{"compound": "CoGeS3", "space_group": "Cc", "method": "r2SCAN meta-GGA", "E_f [eV atom⁻¹]": -0.4}
{"compound": "BaZrSnO5", "space_group": "Pnma", "method": "r2SCAN meta-GGA", "E_f [eV atom⁻¹]": -2.9}
{"compound": "Ti2MnIr", "space_group": "P4/mmm", "method": "r2SCAN meta-GGA", "E_f [eV atom⁻¹]": -0.7}
{"compound": "ThCu5Sb3", "space_group": "P4/nmm", "method": "r2SCAN+rVV10", "E_f [eV atom⁻¹]": -0.1}
{"compound": "3R-CaGe2", "method": "r2SCAN+rVV10", "E_f [eV atom⁻¹]": -0.6}
{"compound": "SrC2", "space_group": "R-3m", "method": "r2SCAN meta-GGA", "E_f [eV atom⁻¹]": 0.0, "measured": "SrC2 (tetragonal, I4/mmm): formation enthalpy -84.5 kJ/mol (298 K)"}
{"compound": "SnTa2O7", "space_group": "Pnna", "system": "no spin", "method": "r2SCAN+rVV10", "E_f [eV atom⁻¹]": -2.7}
{"compound": "Ag2Zn3SiAs4", "space_group": "Pmma", "method": "r2SCAN+rVV10", "E_f [eV atom⁻¹]": -0.1}
{"compound": "Na2Ca6Mg3MnIr4O24", "space_group": "P-1", "method": "r2SCAN meta-GGA", "E_f [eV atom⁻¹]": -2.1}
{"compound": "BaIn2", "space_group": "Imma", "method": "r2SCAN meta-GGA", "E_f [eV atom⁻¹]": -0.7}
{"compound": "RuRhAl2", "space_group": "P4/mmm", "method": "r2SCAN meta-GGA", "E_f [eV atom⁻¹]": -1.0}
{"compound": "Zn3InAlN4", "space_group": "Pnma", "method": "r2SCAN meta-GGA", "E_f [eV atom⁻¹]": -0.3}
{"compound": "manganosite (MnO)", "method": "r2SCAN meta-GGA", "E_f [eV atom⁻¹]": -1.9, "measured": "formation enthalpy -385.22 kJ/mol, or -1.9963 eV/atom (manganosite, 298 K, calorimetry)"}
{"compound": "Cu2O(SeO3)", "space_group": "Cc", "method": "r2SCAN+U+rVV10", "E_f [eV atom⁻¹]": -0.8}
{"compound": "Sn3NbTe5", "space_group": "P1", "method": "r2SCAN+rVV10", "E_f [eV atom⁻¹]": -0.4}
{"compound": "Y4MnFe3O12", "space_group": "P21/c", "method": "r2SCAN meta-GGA", "E_f [eV atom⁻¹]": -2.9}
{"compound": "NbCrAs2", "space_group": "P-3m1", "method": "r2SCAN meta-GGA", "E_f [eV atom⁻¹]": -0.6}
{"compound": "RbKAg2(NO3)2F2", "space_group": "Imm2", "method": "r2SCAN meta-GGA", "E_f [eV atom⁻¹]": -1.1}
{"compound": "Pb2S", "space_group": "Pmma", "method": "r2SCAN+rVV10", "E_f [eV atom⁻¹]": -0.4}
{"compound": "WMoS4", "space_group": "Pmm2", "method": "r2SCAN+rVV10", "E_f [eV atom⁻¹]": -0.9}
{"compound": "AgMgF4", "space_group": "Cc", "method": "r2SCAN meta-GGA", "E_f [eV atom⁻¹]": -2.5}
{"compound": "CuTe2Cl", "space_group": "Cmce", "method": "optB86b-vdW", "E_f [eV atom⁻¹]": -0.3}
{"compound": "In2Sn2S5", "space_group": "C2/m", "method": "r2SCAN+rVV10", "E_f [eV atom⁻¹]": -0.6}
{"compound": "PtTiF7", "space_group": "P2/c", "method": "r2SCAN+rVV10", "E_f [eV atom⁻¹]": -2.6}
{"compound": "Cu2RuWO6", "space_group": "Pc", "method": "r2SCAN meta-GGA", "E_f [eV atom⁻¹]": -1.3}
{"compound": "PdCuP", "space_group": "P-62m", "method": "r2SCAN+rVV10", "E_f [eV atom⁻¹]": -0.2}
{"compound": "PbSc2O2", "space_group": "I4/mmm", "method": "r2SCAN meta-GGA", "E_f [eV atom⁻¹]": -2.7}
{"compound": "ZnAl2Si2", "space_group": "P4/mmm", "method": "r2SCAN meta-GGA", "E_f [eV atom⁻¹]": 0.3}
{"compound": "HfGeTe3", "space_group": "Pnma", "method": "r2SCAN+rVV10", "E_f [eV atom⁻¹]": -0.6}
{"compound": "CuAl2-type Zr2Ni", "method": "r2SCAN meta-GGA", "E_f [eV atom⁻¹]": -0.3, "measured": "formation enthalpy -93.5 kJ/mol (by direct synthesis calorimetry)"}
{"compound": "Sc4Zr5S9", "space_group": "P-6m2", "method": "r2SCAN+rVV10", "E_f [eV atom⁻¹]": -2.0}
{"compound": "RbCeHgO3", "space_group": "P-1", "method": "r2SCAN meta-GGA", "E_f [eV atom⁻¹]": -2.3}